Simulation summary

When bcc Fe (space group Im-3m, No. 229) is calculated with SevenNet-0 (machine-learned potential), the shear modulus (Hill average) is 55.55 GPa, the Young's modulus (Hill average) is 139.7 GPa, the elastic constant C11 is 120.9 GPa, the elastic constant C12 is 83.15 GPa, the elastic constant C44 is 110.1 GPa and the Poisson's ratio (Hill average) is 0.257. Experiment gives it a shear modulus of 82 GPa (polycrystal, electrolytic), a Young's modulus of 210 GPa (welded), a C11 of 237 GPa (α, single crystal), a C12 of 141 GPa (α, single crystal), a C44 of 112 GPa (α, single crystal, 293 K, ultrasonic) and a Poisson's ratio of 0.28 (α, bcc).

We ran MACE-MPA-0 (machine-learned potential) on Sr2HfPbO6 (space group Fm-3m, No. 225) and found that its shear modulus (Hill average) is 74.55 GPa, its Young's modulus (Hill average) is 190.6 GPa, its elastic constant C11 is 271.3 GPa, its elastic constant C12 is 79.67 GPa, its elastic constant C44 is 62.98 GPa and its Poisson's ratio (Hill average) is 0.279.

We ran r2SCAN on MnZn (space group Pm-3m, No. 221) (remark: not the ground state; doubtful) and found that its shear modulus (Hill average) is 43.35 GPa, its Young's modulus (Hill average) is 112.4 GPa, its elastic constant C11 is 109.3 GPa, its elastic constant C12 is 83.50 GPa, its elastic constant C44 is 91.57 GPa and its Poisson's ratio (Hill average) is 0.297.

When ZnIn4SnN6 (space group Cm) is calculated with SevenNet-0 (machine-learned potential), the shear modulus (Hill average) is 51.53 GPa and the Young's modulus (Hill average) is 135.3 GPa.

We ran MACE-MPA-0 (machine-learned potential) on Cs4SnO4 (space group C2/c) and found that its shear modulus (Hill average) is 7.83 GPa, its Young's modulus (Hill average) is 21.41 GPa, its Poisson's ratio (Hill average) is 0.366, its longitudinal speed of sound in a polycrystal is 2.777 km/s, its transverse speed of sound in a polycrystal is 1.276 km/s and its elastic Debye temperature is 142.0 K.

We ran PET-OMat-S (machine-learned potential) on Mn5Ga3 (space group P6_3/mcm, No. 193) and found that its shear modulus (Hill average) is 40.80 GPa, its Young's modulus (Hill average) is 103.7 GPa, its elastic constant C11 is 160.4 GPa, its elastic constant C12 is 100.4 GPa, its elastic constant C13 is 12.05 GPa and its elastic constant C33 is 136.0 GPa.

When 3R-MoS2 is calculated with LDA, the shear modulus (Hill average) is 49.64 GPa, the Young's modulus (Hill average) is 119.6 GPa, the elastic constant C11 is 248.3 GPa, the elastic constant C12 is 63.65 GPa and the elastic constant C13 is 19.30 GPa. Experiment gives MoS2 (phase not stated) a Young's modulus of 270 GPa (ultrathin 2D layer).

When Al2NP (space group P3m1) is calculated with LDA (remark: doubtful), the shear modulus (Hill average) is 42.41 GPa, the Young's modulus (Hill average) is 113.6 GPa, the elastic constant C11 is 159.7 GPa, the elastic constant C12 is 105.1 GPa, the elastic constant C13 is 75.47 GPa and the elastic constant C33 is 235.6 GPa.

We ran MACE-MPA-0 (machine-learned potential) on Cu2InGaO4 (space group P-3m1, No. 164) and found that its shear modulus (Hill average) is 43.82 GPa, its Young's modulus (Hill average) is 118.1 GPa, its elastic constant C11 is 176.9 GPa, its elastic constant C12 is 83.62 GPa, its elastic constant C13 is 87.25 GPa and its elastic constant C33 is 336.9 GPa.

When w-BN is calculated with GFN1-xTB (tight binding), the shear modulus (Hill average) is 361.2 GPa, the Young's modulus (Hill average) is 827.1 GPa, the elastic constant C11 is 905.1 GPa, the elastic constant C12 is 169.1 GPa, the elastic constant C13 is 76.54 GPa and the elastic constant C33 is 1041 GPa. In experiments on BN (cubic, F-43m), the shear modulus is 405 GPa (polycrystal, 298 K, binderless sintered, grain size 2-12 um). In experiments on BN (h-BN, P63/mmc), the Young's modulus is 84 GPa (ceramic, 298 K).

We ran PBEsol on ilmenite-type ZnSiO3 (space group R-3) and found that its shear modulus (Hill average) is 67.69 GPa, its Young's modulus (Hill average) is 182.9 GPa, its elastic constant C11 is 430.7 GPa, its elastic constant C12 is 163.1 GPa and its elastic constant C13 is 96.95 GPa.

We ran MACE-MPA-0 (machine-learned potential) on Si-XII (remark: doubtful: this method may have relaxed the cell to another structure than the given one) and found that its shear modulus (Hill average) is 49.92 GPa, its Young's modulus (Hill average) is 119.9 GPa, its energy relative to the diamond structure is 139.6 meV/atom, its Poisson's ratio (Hill average) is 0.201, its Vickers hardness (empirical estimate) is 7.538 GPa and its longitudinal speed of sound in a polycrystal is 7.256 km/s. Measurements on Si (Fd-3m) find a shear modulus of 66.5 GPa, a Young's modulus of 165 GPa and a longitudinal speed of sound of 8.43 km/s (approximate). Measurements on Si (amorphous) find a Poisson's ratio of 0.22 (298 K). Measurements on Si (diamond, Fd-3m) find a Knoop hardness of 1150 kgf/mm² (300 K).

When YPb3 (space group Pm-3m, No. 221) is calculated with r2SCAN, the shear modulus (Hill average) is 9.45 GPa, the Young's modulus (Hill average) is 26.79 GPa, the elastic constant C11 is 58.26 GPa, the elastic constant C12 is 52.66 GPa, the elastic constant C44 is 19.99 GPa and the Poisson's ratio (Hill average) is 0.418.

When Sn3Si7 (space group R3m, No. 160) is calculated with PET-OMAD-S (machine-learned potential), the shear modulus (Hill average) is 31.28 GPa, the Young's modulus (Hill average) is 81.22 GPa, the elastic constant C11 is 115.2 GPa, the elastic constant C12 is 45.42 GPa, the elastic constant C13 is 38.87 GPa and the elastic constant C33 is 126.8 GPa.

We ran PET-MAD-S 1.6+D3(BJ) (machine-learned potential) on Al4SbAs3 (space group P-43m, No. 215) and found that its shear modulus (Hill average) is 36.87 GPa, its Young's modulus (Hill average) is 92.67 GPa, its elastic constant C11 is 96.31 GPa, its elastic constant C12 is 47.10 GPa, its elastic constant C44 is 48.35 GPa and its Poisson's ratio (Hill average) is 0.257.

When Nb2MnFe (space group P4/mmm) is calculated with PET-OMat-S (machine-learned potential), the shear modulus (Hill average) is 68.52 GPa, the Young's modulus (Hill average) is 183.2 GPa, the elastic constant C11 is 302.4 GPa, the elastic constant C12 is 132.4 GPa, the elastic constant C13 is 132.0 GPa and the elastic constant C33 is 288.3 GPa.

We ran PET-OMat-S (machine-learned potential) on LuCo2SnGe (space group I4mm, No. 107) and found that its shear modulus (Hill average) is 48.03 GPa, its Young's modulus (Hill average) is 125.4 GPa, its elastic constant C11 is 156.3 GPa, its elastic constant C12 is 85.45 GPa, its elastic constant C13 is 81.34 GPa and its elastic constant C33 is 156.5 GPa.

We ran MEAM (force field) on Li (space group Im-3m, No. 229) and found that its shear modulus (Hill average) is 10.20 GPa, its Young's modulus (Hill average) is 25.18 GPa, its elastic constant C11 is 23.30 GPa, its elastic constant C12 is 12.07 GPa and its elastic constant C44 is 15.20 GPa. In experiments on it, the shear modulus is 4.3 GPa (bcc), the Young's modulus is 11.7 GPa (bcc), the C11 is 13.42 GPa (bcc, single crystal, 298 K), the C12 is 11.4 GPa (300 K) and the C44 is 9.6 GPa (single crystal).

When Ga3PAs2 (space group P3m1, No. 156) is calculated with PBE, the shear modulus (Hill average) is 44.09 GPa, the Young's modulus (Hill average) is 108.3 GPa, the elastic constant C11 is 132.2 GPa, the elastic constant C12 is 37.49 GPa and the elastic constant C13 is 29.44 GPa.

When Sn3N4 (space group I-43d, No. 220) is calculated with MACE-MPA-0 (machine-learned potential), the shear modulus (Hill average) is 39.66 GPa, the Young's modulus (Hill average) is 106.4 GPa, the elastic constant C11 is 136.1 GPa, the elastic constant C12 is 98.94 GPa and the elastic constant C44 is 65.48 GPa. In experiments on Sn3N4 (γ, spinel, Fd-3m), the shear modulus is 64 GPa (nanoindentation).

When Li3Zn (space group Fm-3m) (on the lattice of Li3Au) is calculated with PET-MAD-S 1.6 (machine-learned potential), the shear modulus (Hill average) is 8.09 GPa, the Young's modulus (Hill average) is 22.12 GPa, the elastic constant C11 is 30.00 GPa, the elastic constant C12 is 26.61 GPa, the elastic constant C44 is 19.57 GPa and the Poisson's ratio (Hill average) is 0.367.

We ran PBE+D3(BJ) on HfSn3S2Se6 (space group P3m1, No. 156) and found that its shear modulus (Hill average) is 21.66 GPa, its Young's modulus (Hill average) is 53.87 GPa, its elastic constant C11 is 113.5 GPa, its elastic constant C12 is 28.32 GPa and its elastic constant C13 is 13.80 GPa.

When Pb3Hf3N8 (space group Imm2, No. 44) (on the lattice of Zr3Hf3N8) is calculated with PBE, the shear modulus (Hill average) is 66.56 GPa, the Young's modulus (Hill average) is 181.3 GPa, the Poisson's ratio (Hill average) is 0.362, the longitudinal speed of sound in a polycrystal is 5.262 km/s and the transverse speed of sound in a polycrystal is 2.449 km/s.

When CuPt-ordered InGaAs2 (space group R3m) is calculated with PBE, the shear modulus (Hill average) is 30.47 GPa, the Young's modulus (Hill average) is 76.69 GPa, the energy relative to the Amm2 structure is 11.17 meV/atom, the Poisson's ratio (Hill average) is 0.258, the Vickers hardness (empirical estimate) is 4.601 GPa and the longitudinal speed of sound in a polycrystal is 4.238 km/s.

When zinc-blende SnGe is calculated with r2SCAN, the shear modulus (Hill average) is 36.95 GPa, the Young's modulus (Hill average) is 90.71 GPa, the elastic constant C11 is 90.18 GPa, the elastic constant C12 is 38.16 GPa and the elastic constant C44 is 46.75 GPa.

We ran MACE-MPA-0 (machine-learned potential) on FeZnTe2 (space group R3m, No. 160) (remark: not the ground state) and found that its shear modulus (Hill average) is 20.45 GPa, its Young's modulus (Hill average) is 53.14 GPa, its elastic constant C11 is 73.76 GPa, its elastic constant C12 is 31.98 GPa, its elastic constant C13 is 25.76 GPa and its elastic constant C33 is 82.61 GPa.

When GeS (space group Fm-3m, No. 225) (on the lattice of GeSe) is calculated with LDA, the shear modulus (Hill average) is 43.18 GPa, the Young's modulus (Hill average) is 98.51 GPa, the elastic constant C11 is 125.5 GPa, the elastic constant C12 is 5.78 GPa, the elastic constant C44 is 34.63 GPa and the Poisson's ratio (Hill average) is 0.141.

When InGa3AlSb5 (space group Imm2, No. 44) is calculated with PBE (remark: doubtful), the shear modulus (Hill average) is 23.71 GPa, the Young's modulus (Hill average) is 60.21 GPa, the Poisson's ratio (Hill average) is 0.270, the Vickers hardness (empirical estimate) is 3.581 GPa, the longitudinal speed of sound in a polycrystal is 3.845 km/s and the transverse speed of sound in a polycrystal is 2.160 km/s.

When 2H-AlP is calculated with LDA, the shear modulus (Hill average) is 45.30 GPa, the Young's modulus (Hill average) is 116.3 GPa, the elastic constant C11 is 156.7 GPa, the elastic constant C12 is 63.19 GPa and the elastic constant C13 is 47.27 GPa.

We ran LDA on CuAu-ordered Ga2AsSb (space group P-4m2, No. 115) (remark: doubtful) and found that its shear modulus (Hill average) is 35.84 GPa, its Young's modulus (Hill average) is 90.35 GPa, its elastic constant C11 is 114.9 GPa, its elastic constant C12 is 29.31 GPa, its elastic constant C13 is 44.65 GPa and its elastic constant C33 is 99.16 GPa.

We ran PET-MAD-S 1.6 (machine-learned potential) on In3Al3As2Sb4 (space group P3m1, No. 156) and found that its shear modulus (Hill average) is 24.56 GPa, its Young's modulus (Hill average) is 63.36 GPa, its elastic constant C11 is 87.63 GPa, its elastic constant C12 is 33.64 GPa, its elastic constant C13 is 28.49 GPa and its elastic constant C33 is 96.04 GPa.

We ran PBE on Ti2Ni2InP (space group R3m, No. 160) (on the lattice of Ti2Ni2AlP) and found that its shear modulus (Hill average) is 77.14 GPa, its Young's modulus (Hill average) is 202.4 GPa, its elastic constant C11 is 277.3 GPa, its elastic constant C12 is 127.4 GPa and its elastic constant C13 is 127.9 GPa.